Formula	Symmetry	Case	measured	Method	Remark	Result
zinc-blende indium monoarsenide	-	-	volume = 27.79 Å³/atom (diffraction)	PBE	-	V/N 30 Å^3/atom
Co₂CuAuIn₃Al₃	Pm, no. 6	-	-	PET-OMat-S (machine-learned potential)	-	bulk modulus K 96 GPa
disodium selenate (Na₂SeO₄)	Fddd, no. 70	(010) facet, slab thickness = 5.2 Å	-	vdW-DF-cx	doubtful: it includes the strain energy of another functional's geometry	surface energy σ 0.4 J m⁻²
Mg₂Hg₂SeTe₃	Pmm2, no. 25	-	-	PBE	-	V/N 34 Å^3/atom
B1 lead monosulfide	-	Cl_S center, sublattice concentration 1/16	-	PBE	-	cell length a 6.023 Å; average of the 6 shortest interatomic distances from the doping site 3.136 Å; ΔV/V (per-atom volumes) 0.850 %
Cr₂In	I4/mmm, no. 139	(101) facet, slab thickness = 8.6 Å	-	LDA	-	density of states within about 0.2 eV of the Fermi energy 0.760 states/eV per atom
TaMoS₂Se₂	P6̄m2, no. 187	P_S center, sublattice concentration 1/8	-	PBE+D3(BJ)	-	substitution energy E_sub 2.1 eV
A15 trivanadium silicide	-	neutral Va_Si center, 32-atom simulation cell, Si-rich chemical potentials	-	r2SCAN	doubtful: it includes the strain energy of another functional's geometry	defect formation enthalpy ΔH_f 5.2 eV